formula, space group, system, theory, remark, result, expt.
wurtzite cadmium sulfide, -, under uniaxial strain of -1.6% in the [11-20] direction, GGA-PBEsol, without LO-TO splitting, maximum zone-center phonon frequency (no LO-TO splitting) 298 cm-1, "CdS (F-43m): highest zone-centre phonon 246 cm⁻¹ (film, 4.1 nm, 100 K, in situ resonant Raman)"
ordered Cd0.5Zn0.5Se, P3m1, -, GGA-PBE, -, calculated energy gap 0.60 eV, "Cd0.5Zn0.5Se (alloy, F-43m): band gap 2.1 eV (experimental value quoted from Adachi's 2009 compilation)"
Ti3MoAl8, Amm2, -, MACE-MPA-0 (machine-learned potential), -, frequency of the lowest Γ-point optical mode (negative values denote imaginary frequencies) 93.51 cm-1, -
LiAgF2, R-3m, "ε = -3% along [1-100], all other strain components zero", RPBE, -, electron band mass 1.06 m0, -
CoNiSi4, P4/mmm, -, GGA-PBE, -, lattice parameter a 3.805 Å; unit-cell parameter c 5.385 Å; density 4.897 g cm⁻³; mean distance to the closest neighbouring atom 2.322 Å; smallest first-neighbour distance of silicon 2.318 Å; longest Si–X distance (X = first-shell neighbor) 2.739 Å, -
ordered Mg0.5Zn0.5O, R-3m, under uniaxial strain of +1% in the [11-20] direction, rigid-ion Morse (force field), -, "energy relative to the unstrained structure 0.767 meV atom⁻¹; σ (uniaxial, tension positive) 2.609 GPa", -
CrOI, -, sheet, PBE+U, not the ground state, frequency of the lowest Γ-point optical mode (negative values denote imaginary frequencies) 31.85 cm-1, -
AuBi2, P6/mmm, -, GGA-PBE, -, density 12.21 g cm⁻³; mean distance to the closest neighbouring atom 3.160 Å; lattice parameter a 5.528 Å; unit-cell parameter c 3.160 Å; mean bond length between the Au site and its 14 nearest neighbours 3.504 Å, -